Lattice constant c, by material and method

BaHfN2 (P4/nmm)
- calculated, HSE06: 8.402 Å
- calculated, r²SCAN: 8.393 Å
- lab: 8.382 Å (powder, diffraction)

3R beta-CuCNS (R3m)
- calculated, PBEsol: 16.3 Å
- calculated, r²SCAN: 16.38 Å
- lab: 16.453 Å (β, 3R, single crystal, X-ray diffraction)
- lab: 16.449 Å (3-layer polytype, powder X-ray diffraction)

LiYGa4 (P-6m2)
- calculated, PBE: 6.901 Å
- calculated, r²SCAN: 6.908 Å
- lab: 6.872 Å (diffraction)

MgSb2O6 (P-31m)
- calculated, HSE06: 4.548 Å
- lab: 4.538 Å (powder XRD)